Cs2AgBiCl6 double perovskite in Fm-3m, at 4 GPa by HSE06@PBE → calculated bandgap energy 2.5 eV [experimental value: Cs2AgBiCl6 (cubic double perovskite, Fm-3m) at ambient pressure: band gap = 2.77 eV (powder, optical absorption)]
K2HBr in P4/mmm by HSE06@PBE → calculated bandgap energy 4.2 eV
Al₃Ag in P4/mmm, No. 123 by EAM (force field) → volume per atom 17 Å^3/atom
InI in Cmcm, No. 63, pressure: 3 GPa by DFT-LDA → calculated bandgap energy 0.3 eV
LuS in Fm3̄m, No. 225, with the lattice vectors of LaS by MACE-MPA-0 (machine-learned potential) → longitudinal wave speed cL in a polycrystal 2.524 km/s, S-wave velocity of the polycrystalline material 1.362 km/s, ΘD (elastic) 154.0 K
TaHfCN in P3m1, No. 156 by DFT (PBEsol) → electronic DOS in a window of about ±0.2 eV centered on the Fermi energy 0.198 states/eV per atom, Fermi-surface average of vF 5.012 10⁵ m/s, direction-averaged Drude plasma frequency 3.880 eV, Drude ħω_p (ab-plane component) 3.185 eV, intraband plasma frequency ωp (E ∥ c) 4.986 eV, product of resistivity and electron mean free path, averaged over directions 19.43 10⁻¹⁶ Ω m²
2H-CoAgO₂ in P6₃/mmc, No. 194 by PET-OMAD-S (machine-learned potential) → VRH shear modulus G 63.40 GPa, Young's modulus E in the Hill approximation 169.8 GPa, elastic stiffness c11 304.1 GPa, elastic stiffness c12 105.8 GPa, elastic stiffness c13 99.76 GPa, elastic stiffness c33 373.0 GPa
TiWC₂ in P4̄m2, No. 115 by SCAN → formation enthalpy 0.0 eV/atom